With TPSS, we obtain for indium gallium aluminum phosphide (In₂GaAl₂P₅) [Cm, no. 8] an electron band mass of 0.15 m₀. Calculations on the (112̄0) face of In₂Ga₃PAs₄ [R3m, no. 160] (t_film = 8.2 Å) with HSE06+D3(BJ) yield an electron affinity (EA) of 3.6 eV. With DFT-PBEsol, we obtain for barium hydride (BaH₂) [Pnma, no. 62] a V/N of 18 Å3/atom. As measured, it has a volume of 18.54 Å³/atom (diffraction). With PBE+D3(BJ), we obtain for a two-dimensional structure of hafnium niobium sulfide (HfNbS₄) [P2/m, no. 10] (2-layer-thick film) a work function φ of 5.4 eV. Calculations on the (100) face of tetragonal HfO₂ (t_film = 3.6 Å) with DFT (LDA) yield a computed energy band gap of 3.8 eV. Experimentally, bulk HfO2 (monoclinic, P21/c) has a band gap of 5.7 eV. Calculations on a two-dimensional structure of 1T-TaS₂ (1-layer-thick film) with DFT-r2SCAN yield an electronic density of states near the Fermi level (within about 0.2 eV) of 0.522 states/eV per atom. Calculations on lead zinc selenide (PbZnSe₂) [R3m, no. 160] with HSE03 yield a computed energy band gap of 0.9 eV. Calculations on BiSbSeTe₂ [Pm, no. 6] with PET-OMat-S+D3(BJ) (machine-learned potential) yield a G_VRH of 16.67 GPa, a Hill Young's modulus E_H of 42.96 GPa and a ν_H of 0.289. With DFT-PBE, we obtain for the (110) face of WMoGe₂Si₂ [P4mm, no. 99] (t_film = 4.6 Å) (remark: doubtful) an electronic density of states near the Fermi level (within about 0.2 eV) of 0.770 states/eV per atom. Calculations on the (112̄0) face of copper indium aluminum selenide (Cu₂InAlSe₄) [P3̄m1, no. 164] (t_film = 9.9 Å) with DFT (LDA) yield an ionization potential (IP) of 5.6 eV. Calculations on Pb3STe2 [I4/mmm] with DFT-PBEsol yield a V/N of 31 Å3/atom. Calculations on a Sb substitutional on Se (Sb_Se) in Pb₃S₂Se [P2/m, no. 10] (site fraction 1/4) with DFT-PBEsol yield a lattice parameter a of 7.328 Å, a length of lattice vector b of 4.201 Å, a lattice parameter c of 10.41 Å, a mean dopant-site bond length (CN = 6) of 3.037 Å and a ΔV/V (per-atom volumes) of 0.360 %. With DFT-r2SCAN, we obtain for WIrO4 [P21/c] a ΔE_f of -1.5 eV per atom. Calculations on a two-dimensional structure of lead tin oxide (PbSnO₂) [P2₁/m, no. 11] (1-layer-thick film) with rev-vdW-DF2 yield an average nearest-neighbor distance of 2.219 Å, a thickness between the outermost atoms of 2.486 Å, a lattice parameter a of 4.111 Å and a length of lattice vector b of 7.360 Å. Calculations on the (112̄0) face of scandium aluminum nitride (ScAlN₂) [P3m1, no. 156] (t_film = 5.0 Å) with DFT-PBEsol yield a surface energy σ of 1.7 J/m^2. Calculations on a neutral In vacancy (V_In) in scandium indium aluminum nitride (Sc₂In₂AlN₅) [C2/m, no. 12] (supercell of 30 atoms) with DFT-PBEsol (remark: doubtful: the moment doesn't fit the electron count, so bands are partly filled on this k-mesh) yield a computed widest gap in the density of states around E_F of 1.541 eV and a computed occupied-unoccupied gap of 0.000 eV. With DFT-PBE, we obtain for zirconium hafnium oxide (ZrHfO₄) [P4̄m2, no. 115] a lattice parameter a of 3.612 Å and a lattice parameter c of 5.262 Å. Calculations on a Ni substitutional on Pt (Ni_Pt) (next to 3 Co, 8 Fe and 3 Pt) in Fe-Co-Pt compound Fe₂CoPt [Pmm2, no. 25] (site fraction 1/6) with DFT-PBE yield a lattice parameter a of 2.780 Å, a length of lattice vector b of 5.652 Å, a lattice parameter c of 9.587 Å, a mean dopant-site bond length (CN = 14) of 2.709 Å and a ΔV/V (per-atom volumes) of -1.537 %. Calculations on the (112̄0) face of LiCuClBr [P3m1, no. 156] (t_film = 15.5 Å) with rVV10 yield an ionization potential (IP) of 5.1 eV. With DFT (LDA), we obtain for the (112̄0) face of SrLi₄CTe [R3m, no. 160] (t_film = 4.3 Å) (remark: doubtful: the cells may differ in a second way, such as a distortion that only some of them made, so their differences needn't come from the stated change) a computed direct gap E_g,dir of 0.555 eV. With DFT-r2SCAN, we obtain for the (001) face of simple cubic Ge [Pm3̄m, no. 221] (t_film = 10.8 Å) a surface energy σ of 0.4 J/m^2. Measurements on Ge (Fd-3m) find a surface energy of 1.06 J/m² ({111} implied). Calculations on a two-dimensional structure of HfSSe [P3m1, no. 156] (3-layer-thick film) with DFT (LDA) (remark: doubtful) yield an ionization potential (IP) of 6.0 eV. With HSE06@PBE, we obtain for CdZn₃Se₃Te [Pmm2, no. 25] a computed widest gap in the density of states around E_F of 1.515 eV and a computed occupied-unoccupied gap of 1.515 eV. Calculations on a sheet of GeBiSbSe4 with rev-vdW-DF2 (remark: doubtful) yield a work function φ of 5.0 eV. With DFT-PBE, we obtain for molybdenum tungsten oxide (MoW₂O₉) [P3̄m1, no. 164] a maximum zone-centre vibrational frequency of the computational cell of 1016 cm⁻¹. Calculations on the Fe-Co-Pt compound FeCo₂Pt₃ [P4/mmm, no. 123] with EAM (force field) yield a lowest zone-centre optic mode frequency (negative when imaginary) of 65.32 cm⁻¹. Calculations on the (100) face of khatyrkite (Al₂Cu) (t_film = 9.1 Å) with DFT-PBE yield a surface energy σ of 1.3 J/m^2. With DFT-PBEsol, we obtain for the (112̄0) face of bismuth antimonide (BiSb) [R3m, no. 160] (t_film = 8.9 Å) an average nearest-neighbor distance of 2.978 Å, a separation of the film's two opposite outermost atomic planes of 7.072 Å and a shortest interatomic distance of 2.973 Å. Calculations on Li₃Cl₂Br [P3m1, no. 156] with DFT-HSE06 yield a computed widest gap in the density of states around E_F of 6.259 eV and a computed occupied-unoccupied gap of 6.259 eV. With DFT-PBEsol, we obtain for the (112̄0) face of scandium aluminum oxide (ScAlO₃) [R3c, no. 161] (t_film = 7.6 Å) an ionization potential (IP) of 6.6 eV. Calculations on a neutral Os vacancy (V_Os) in cesium osmium oxide (CsOs₂O₆) [Fd3̄m, no. 227] (supercell of 36 atoms) with DFT-PBEsol (remark: doubtful: the average over energy may be far from the value at the Fermi level itself, and can even change the other way) yield an electronic density of states near the Fermi level (within about 0.4 eV) of 0.492 states/eV per atom. With r2SCAN+rVV10, we obtain for GePbSi₂C₃Sn [Pm, no. 6] (remark: doubtful: it includes the strain energy of another functional's geometry) a ΔE_f of 0.6 eV per atom.